DFT results

Task: estimate the DFT-LDA result for L11 NiCu (R-3m, no. 166).
Answer: density of states N(E) averaged over approximately E$_{F}$ ± 0.2 eV 0.802 states/eV per atom and mean magnitude of the group velocity on the Fermi surface 3.643 10⁵ m/s

Q: What does DFT (PBE) give for CsNaPb$_{2}$I$_{6}$ (P4/mmm, no. 123)?
A: The atomic volume is 53 Å³/atom.

Q: What does DFT (PBE) give for Mg$_{2}$CdZnO$_{4}$ (Cm, no. 8)?
A: The formation energy from the elements is -1.9 eV/atom.

Q: What does DFT (PBEsol) give for ordered Ta$_{0.25}$Nb$_{0.75}$ (Pm-3n, no. 223)?
A: The calculated density is 10.62 g/cc, the mean nearest-neighbour distance is 2.696 Å, the a-axis length is 5.238 Å and the average Nb-site bond length (14 nearest neighbors) is 3.044 Å.

Q: What does PBEsol+U give for Sn3GeO8 (P2)?
A: The calculated band-gap energy is 1.0 eV.

Q: What does HSE06@PBE give for ordered Mg$_{0.5}$Hg$_{0.5}$Se (P6$_{3}$mc, no. 186)?
A: The calculated band-gap energy is 1.0 eV.

Task: estimate the SCAN result for cesium lead bromide (Amm2, no. 38) (remark: doubtful: it includes the strain energy of another functional's geometry).
Answer: ΔE relative to Pnma 11.12 meV per atom

Task: estimate the DFT (PBEsol) result for a sheet of MoSeTe (-0.75% uniaxial strain in its plane, at right angles to a shortest lattice vector).
Answer: electron effective mass 0.63 m₀

Q: What does DFT (PBEsol) give for a 2D sheet of zirconium nitride chloride (uniaxially strained in-plane by -1.5%, normal to a shortest lattice vector) (remark: without LO-TO splitting)?
A: The top zone-centre optical mode is 651 1/cm.

Q: What does GFN1-xTB (tight binding) give for AgCuBr$_{2}$ (P3m1, no. 156) (biaxial ε$_{∥}$ = +1.5%, (0001) plane)?
A: The E(ε) − E(0) is 1.849 meV per atom and the mean in-plane stress (negative in compression) is 0.719 GPa.

Q: What does DFT (PBEsol) give for magnesium germanium nitride (R3m, no. 160) ((0001)-plane biaxial strain: +1.6%, cell clamped out of plane)?
A: The min. optical phonon freq. at Γ (imag. as negative) is 156.3 1/cm.

Task: estimate the PET-OMAD-S (machine-learned potential) result for Ta$_{2}$NbSbO$_{10}$ (Pm, no. 6) (remark: without LO-TO splitting).
Answer: top zone-centre optical mode 975 1/cm

Q: What does r2SCAN meta-GGA give for SnZrO$_{3}$ (R3m, no. 160) (biaxial ε$_{∥}$ = +0.5%, (0001) plane)?
A: The atomic volume is 15 Å³/atom.

Q: What does PBE+D4 give for c-boron nitride (biaxial ε$_{∥}$ = +1%, (001) plane)?
A: The E(ε) − E(0) is 3.064 meV per atom and the mean in-plane stress (negative in compression) is 8.646 GPa.

Q: What does DFT (PBEsol) give for indium oxyfluoride (Fddd, no. 70)?
A: The calculated minimum direct band gap is 1.232 eV.

Task: estimate the PET-OMat-S (machine-learned potential) result for ordered CdSe$_{0.5}$Te$_{0.5}$ (P3m1, no. 156).
Answer: min. optical phonon freq. at Γ (imag. as negative) 31.94 1/cm

Q: What does DFT-LDA give for Hf$_{2}$CoIr$_{3}$Si$_{4}$ (C222, no. 21) (remark: doubtful: it includes the strain energy of another functional's geometry)?
A: The formation energy from the elements is -0.9 eV/atom.

Q: What does DFT (PBEsol) give for zinc-blende AlP (F-43m) (+2% biaxial strain in the (001) plane)?
A: The calculated minimum direct band gap is 2.848 eV.
When unstrained AlP (zincblende, F-43m) is measured, the smallest direct gap is 3.63 eV (at zone centre, extrapolated to 0 K).

Task: estimate the r2SCAN meta-GGA result for NaAuCl$_{2}$ (Amm2, no. 38).
Answer: density of states N(E) averaged over approximately E$_{F}$ ± 0.2 eV 0.056 states/eV per atom

Task: estimate the DFT (PBE) result for CaMn$_{2}$S$_{3}$ (P-3m1, no. 164).
Answer: net magnetic moment μ 1.6 μ_B/atom

Task: estimate the DFT (PBEsol) result for Pb$_{3}$SnRu$_{2}$O$_{9}$ (P4/mmm, no. 123).
Answer: atomic volume 13 Å³/atom

Task: estimate the DFT (PBE) result for CuAu-ordered GaAlAs2 (P-4m2).
Answer: bulk modulus 64 GPa

Q: What does revPBE give for rock salt silver bromide (Fm-3m, no. 225)?
A: The atomic volume is 27 Å³/atom.
Experimentally, AgBr (Fm-3m) has a volume of 24.04 Å³/atom (diffraction).

Task: estimate the PET-OMat-S (machine-learned potential) result for Pb2PH (P3m1).
Answer: atomic volume 26 Å³/atom

Q: What does GW (G₀W₀@PBE) give for rutile germania (external pressure of 10 GPa)?
A: The calculated band-gap energy is 3.9 eV.
As measured, GeO2 (rutile, P42/mnm) at ambient pressure has an optical gap of 5.35 eV (direct-allowed transition).

Q: What does revPBE+SOC give for a 2D sheet of germanium monosulfide (uniaxial strain of -1.5% parallel to the shortest primitive vector)?
A: The calculated minimum direct band gap is 1.887 eV.

Task: estimate the DFT (PBE) result for ordered Na$_{0.25}$Li$_{1.75}$O (Cm, no. 8).
Answer: atomic volume 9 Å³/atom

Q: What does PBE+D3(BJ)+SOC give for α-tin (Fd-3m, no. 227) (uniaxially strained by +3% along [111])?
A: The density of states N(E) averaged over approximately E$_{F}$ ± 0.2 eV is 0.080 states/eV per atom.

Task: estimate the DFT (PBE) result for HfSnSi$_{2}$O$_{8}$ (I-4m2, no. 119) (biaxial ε$_{∥}$ = -2.4%, (001) plane) (remark: without LO-TO splitting).
Answer: top zone-centre optical mode 1007 1/cm

Task: estimate the DFT (PBEsol) result for Li$_{2}$La$_{2}$Sn$_{3}$Se$_{10}$ (I4/mmm, no. 139) (external pressure of 4 GPa).
Answer: a-axis length 5.068 Å, unit-cell parameter c 29.32 Å, calculated density 6.339 g/cc, mean nearest-neighbour distance 2.657 Å and average Sn-site bond length (6 nearest neighbors) 2.649 Å

Task: estimate the HSE06@PBE result for silica (Imma, no. 74) ((100)-plane biaxial strain: +1.6%, cell clamped out of plane).
Answer: calculated minimum direct band gap 7.077 eV
Measurements on unstrained SiO2 (P42/mnm) find an optical gap of 8.75 eV (single crystal, 290 K, optical absorption threshold).

Q: What does r2SCAN meta-GGA give for Zr$_{4}$In$_{2}$CN (P-3m1, no. 164)?
A: The density of states N(E) averaged over approximately E$_{F}$ ± 0.2 eV is 0.339 states/eV per atom.